Calculated properties

chalcopyrite AgAlS2, ruthenium substituting for silver (Ru_Ag), substituted fraction x = 1/10 by DD-RSH-CAM => calculated width of the largest electronic gap close to E_F 2.709 eV, calculated E_LUMO − E_HOMO 2.709 eV, total magnetic moment per cell 3 Bohr magnetons, maximum atom-resolved spin moment 2.316 Bohr magnetons; vs expt.: undoped AgAlS2 (I-42d): band gap = 3.13 eV (single crystal, room-temperature gap)